[rev-vdW-DF2] InGaSe2 in Cm: enthalpy of formation = -0.48 eV per atom
[r2SCAN] LiMg2TcN4 in Pmn2_1: enthalpy of formation = -0.70 eV per atom
[r2SCAN+D4] alpha-WO3 in P4/nmm: enthalpy of formation = -2.32 eV per atom [observed: WO3 (P21/c): formation enthalpy -842.9 kJ/mol, or -2.184 eV/atom]
[r2SCAN+rVV10] CrTe2Cl in Cmcm: enthalpy of formation = -0.70 eV per atom
[PBEsol] Sr2Mg14Ga3 in R-3m: enthalpy of formation = -0.14 eV per atom
[r2SCAN] NaMgSbO4 in Imma: enthalpy of formation = -2.08 eV per atom
[r2SCAN] La2Te3Cl in P2_1/c: enthalpy of formation = -1.97 eV per atom
[r2SCAN] MgGa3Ge in P4/nmm: enthalpy of formation = 0.05 eV per atom
[r2SCAN] NaSrMoN3 in Pna2_1: enthalpy of formation = -0.82 eV per atom
[r2SCAN+rVV10] Hf2Ru3As2 in R3m: enthalpy of formation = -0.64 eV per atom
[r2SCAN+rVV10] Au2Se in R-3m: enthalpy of formation = 0.11 eV per atom
[rev-vdW-DF2] rock-salt TlBr in Fm-3m: enthalpy of formation = -0.85 eV per atom [observed: TlBr (Pm-3m): formation enthalpy -173.2 kJ/mol (298.15 K)]
[PBE] CsCu3S3 in P-62m: enthalpy of formation = -0.42 eV per atom
[r2SCAN] Y2ZnN2S in R-3m: enthalpy of formation = -1.61 eV per atom
[r2SCAN] CuReN2 in P6_3/mmc: enthalpy of formation = -0.17 eV per atom
[PBEsol] PtAu in P6_3/mmc: enthalpy of formation = 0.04 eV per atom
[r2SCAN] YGaO3 in P6_3/mmc: enthalpy of formation = -2.98 eV per atom
[r2SCAN] CaReH8 in Imm2: enthalpy of formation = -0.18 eV per atom
[r2SCAN] RbNa2AlH6 in R3m: enthalpy of formation = -0.27 eV per atom
[r2SCAN] CaBiO2Cl in I4mm: enthalpy of formation = -2.21 eV per atom
[r2SCAN+rVV10] PuCl2 in P42/mnm: enthalpy of formation = -2.24 eV per atom
[r2SCAN] Cs2ThO3 in C2/m: enthalpy of formation = -2.69 eV per atom
[r2SCAN] Cu2CoRhO4 in C2/m: enthalpy of formation = -0.94 eV per atom
[r2SCAN] Y5Si3 in P6_3/mcm: enthalpy of formation = -0.78 eV per atom
[r2SCAN] IrIn2 in Fddd: enthalpy of formation = -0.25 eV per atom
[r2SCAN+rVV10] HfZrGeBr2 in P3m1: enthalpy of formation = -1.16 eV per atom
[r2SCAN+rVV10] BaHSI in P6_3mc: enthalpy of formation = -1.48 eV per atom
[PBEsol] Mg8Mo5Pd7 in P4/mmm: enthalpy of formation = -0.42 eV per atom
[r2SCAN+D4] Zn2Ge2AsP3 in Fmm2: enthalpy of formation = -0.24 eV per atom
[r2SCAN+rVV10] NaSn2Sb2 in R-3m: enthalpy of formation = -0.20 eV per atom
[r2SCAN+rVV10] PtSbTe in P2_13: enthalpy of formation = -0.43 eV per atom
[r2SCAN+rVV10] LiAcSb2Te in P4/nmm: enthalpy of formation = -1.06 eV per atom